DFT results

r²SCAN run on PtNi4CuAl6 [P4mm], neutral Pt-on-Al antisite (next to 6 Al, 2 Cu and 6 Ni), 24-atom cell finished: DOS near EF (about ±0.4 eV) = 0.395 states/eV per atom
BEEF-vdW run on L12 Mn3Ge finished: DOS near EF (about ±0.4 eV) = 1.106 states/eV per atom, spin polarization ratio near the Fermi energy = -26.26 %, maximum site-projected spin moment = 2.394 Bohr magnetons [observed: ordered moment 0.87 μB (powder, for Mn, saturation magnetisation per Mn)]
r²SCAN run on Ge2Si5C5 [P3m1], neutral Ge vacancy (3-fold site), 48-atom cell finished: DOS near EF (about ±0.4 eV) = 0.181 states/eV per atom
HSE06 run on SrZn2Al6 [P4/mmm, no. 123], K dopant on a Sr site, 1 out of 4 finished: DOS near EF (about ±0.4 eV) = 0.349 states/eV per atom
optB86b-vdW run on Ru6CoAg [P4/mmm, no. 123], Au dopant on an Ag site, 1 out of 4 finished: DOS near EF (about ±0.4 eV) = 1.312 states/eV per atom
HSE06 run on Hf2NbTi2C5 [R-3m, no. 166], neutral antisite Ti on the Nb sublattice, 40 atoms/cell finished: DOS near EF (about ±0.4 eV) = 0.148 states/eV per atom
MS-PBEl run on TiV2Si6 [C222, no. 21], neutral vanadium vacancy defect, 36 atoms/cell finished: DOS near EF (about ±0.4 eV) = 0.366 states/eV per atom
SOGGA11 run on Ca5Y3S8 [R-3m], Pb substituting for Ca (site 1 of 3), 1 in 10 finished: DOS near EF (about ±0.4 eV) = 0.276 states/eV per atom
r2SCAN+D3(BJ)-ATM run on Na2NbF6 [P4_2/mnm, no. 136], vanadium dopant on a Nb site, 1 out of 4 (remark: doubtful: the cell isn't fully relaxed) finished: DOS near EF (about ±0.4 eV) = 0.189 states/eV per atom, spin polarization ratio near the Fermi energy = 10.79 %, M_tot per cell = 0.826 Bohr magnetons, maximum site-projected spin moment = 1.456 Bohr magnetons
WC run on RuRh2Al3 [P4/mmm, no. 123] finished: DOS near EF (about ±0.4 eV) = 0.311 states/eV per atom
r²SCAN run on La2Rh3Zn [R-3m], neutral Rh vacancy, 24-atom cell finished: DOS near EF (about ±0.4 eV) = 0.469 states/eV per atom
LDA run on AlB2-type yttrium disilicide finished: DOS near EF (about ±0.4 eV) = 0.520 states/eV per atom
OFR2 run on Ca2Pt2Pd2P3 [I-4m2, no. 119], neutral antisite Pd on the P sublattice (4-fold site), 36 atoms/cell finished: DOS near EF (about ±0.4 eV) = 0.390 states/eV per atom
HSE06 run on AgCu4 [I4/mmm, no. 139], Ni dopant on a Cu site (next to 12 Cu), 1 out of 20 finished: DOS near EF (about ±0.4 eV) = 0.239 states/eV per atom
r²SCAN run on NiP2 (nickel diphosphide) [Pnnm, no. 58], Ag dopant on a Ni site, 25% Ag-doped finished: DOS near EF (about ±0.4 eV) = 0.341 states/eV per atom
HISS run on Mg3Y3PtCuAl [P3] finished: DOS near EF (about ±0.4 eV) = 0.561 states/eV per atom
r²SCAN run on CrPdAu2 [P4/mmm, no. 123], neutral antisite Pd on the Cr sublattice, 32 atoms/cell finished: DOS near EF (about ±0.4 eV) = 0.644 states/eV per atom, spin polarization ratio near the Fermi energy = 61.06 %, M_tot per cell = 29.52 Bohr magnetons, maximum site-projected spin moment = 3.904 Bohr magnetons
HSE03 run on Sr3Pt4Ge2 [C2/m], K substituting for Sr (12-fold site), 1 in 9 finished: DOS near EF (about ±0.4 eV) = 0.373 states/eV per atom
SOGGA run on Y2Rh3Si [P6_3/mmc, no. 194], neutral Rh vacancy defect, 36 atoms/cell finished: DOS near EF (about ±0.4 eV) = 0.537 states/eV per atom
HSE06 run on ScIn2Hf4N7 [C2/m, no. 12], neutral Hf vacancy defect (site 1 of 2), 28 atoms/cell finished: DOS near EF (about ±0.4 eV) = 0.136 states/eV per atom
OFR2 run on Ti4AlC2S [P-6m2, no. 187], neutral Ti vacancy defect (site 1 of 2), 32 atoms/cell finished: DOS near EF (about ±0.4 eV) = 0.391 states/eV per atom
r²SCAN run on Ba3TaNbTiO9 [P3m1, no. 156] finished: DOS near EF (about ±0.4 eV) = 0.246 states/eV per atom, mixing enthalpy with respect to P-3m1 Ba3Ta2TiO9 and P-3m1 Ba3Nb2TiO9 = -3.437 meV/atom
TASK run on Mg2Rh5NiB2 [P4/mbm, no. 127], neutral antisite Mg on the Ni sublattice, 40 atoms/cell finished: DOS near EF (about ±0.4 eV) = 0.458 states/eV per atom, spin polarization ratio near the Fermi energy = -29.30 %, M_tot per cell = 4.114 Bohr magnetons, maximum site-projected spin moment = 0.996 Bohr magnetons
HSE06 run on Nb4O5 [P4_2/nmc, no. 137], Mg dopant on a Nb site, 1 out of 16 finished: DOS near EF (about ±0.4 eV) = 0.170 states/eV per atom